DFT results

Hf2TiB2 in Immm, no. 71 by r²SCAN => volume-normalised absorption cross-section of a small spherical particle in water over 400–700 nm 15 μm²/μm³, volume-normalised absorption cross-section of a small spherical particle in water over 700–1350 nm 4.4 μm²/μm³
CaNiPdGa2 in I-4m2 by r²SCAN => mean Ca Bader volume 13.7 Å^3, mean Ni Bader volume 16.1 Å^3, mean Pd Bader volume 21.1 Å^3, mean Ga Bader volume 18.5 Å^3
Au(O2)F in C2221, no. 20 by r2SCAN+rVV10 shifted to the HSE06 gap => refractive index n along [100] at λ = 589 nm 3.83, refractive index for 589 nm light polarised parallel to the b-axis 2.94, index of refraction for c-polarized light (589 nm) 3.26
Ni3Zn2Al2 in R-3m, no. 166 by r²SCAN => D(E_F) 0.29 per eV per atom
AgCoPuCl6 in P-31c, no. 163 by r2SCAN+U => mean Ag Bader volume 20.3 Å^3, mean Co Bader volume 10.7 Å^3, mean Pu Bader volume 20.6 Å^3, mean Cl Bader volume 29.2 Å^3
LuMgAu2 in Fm-3m, no. 225 by r²SCAN => density of states at the Fermi level with spin-orbit coupling 0.42 per eV per atom
CoPdPt14 in Amm2 by r²SCAN => density of states at the Fermi level with spin-orbit coupling 1.42 per eV per atom
SrPtCd in Pnma, no. 62 by r²SCAN => modulus of elasticity in shear 25.7 GPa, elastic modulus 68.4 GPa, Poisson's coefficient ν 0.33, density ρ 9.01 g/cm3, inverse volume compressibility 66.6 GPa, universal anisotropy factor A_U 0.61
FrCeS2 in P63/mmc by r2SCAN+rVV10 => average net Bader charge per Fr atom 0.79 e, average net Bader charge per Ce atom 1.89 e, average net Bader charge per S atom -1.34 e
Li2ScInO4 in P2/m, no. 10 by r²SCAN => hull distance 54 meV atom⁻¹, E_coh per atom 5.16 eV/atom, density ρ 4.69 g/cm3
ZrSnO4 in I-4m2 by r²SCAN => V_zz(Zr) 1.57 ×10²¹ V/m², Zr-site field-gradient asymmetry parameter 0.00, size of the Zr NMR quadrupolar coupling C_Q 6.69 MHz, highest-frequency Zr NQR line 2.01 MHz, V_zz(Sn) 3.67 ×10²¹ V/m², Sn-site field-gradient asymmetry parameter 0.00
TaSbF10 in P-1, no. 2 by r2SCAN+rVV10 => elastic stiffness constant C24 0.2 GPa, elastic stiffness constant C25 -1.4 GPa, elastic stiffness constant C26 -0.9 GPa, elastic stiffness constant C34 1.8 GPa, elastic stiffness constant C35 -0.3 GPa, elastic stiffness constant C36 0.4 GPa
Fe6Zn2B in Fm-3m, no. 225 by r²SCAN => bare plasma frequency ω_pl 4.26 eV, Fermi-surface rms average of v_F 4.86 ×10⁵ m/s, resistivity–mean free path product (ρλ) 14.9 ×10⁻¹⁶ Ω m², transport spin polarization 79 %
BaVWO6 in C2 by r2SCAN+U => effective density of states for holes at room temperature 7.8e+20 per cm³, splitting between the top valence band and the next same-spin band 1.46 eV, energy spacing ΔE between the α- and β-spin valence-band tops 1.47 eV
La3AuSnSe7 in P63, no. 173 by r2SCAN+rVV10 => elastic stiffness constant C11 98.4 GPa, elastic stiffness constant C12 33.7 GPa, elastic stiffness constant C13 41.2 GPa, elastic stiffness constant C33 84.4 GPa, elastic stiffness constant C44 28.9 GPa
CdCl2-type CoCl2 by HSE => theoretical energy gap 4.23 eV; vs experiment: optical gap = 3.35 eV (single crystal, charge-transfer absorption edge)